compound & space group & functional & volume [Å³ per atom] & experimental value \\
\hline
Li$_6$CoB$_4$O$_{10}$ & P$\bar{1}$ & PBE+U & 9.7 & - \\
CsCl-type CsI & Pm$\bar{3}$m & PBE & 50.9 & volume = 47.62 Å³/atom (diffraction) \\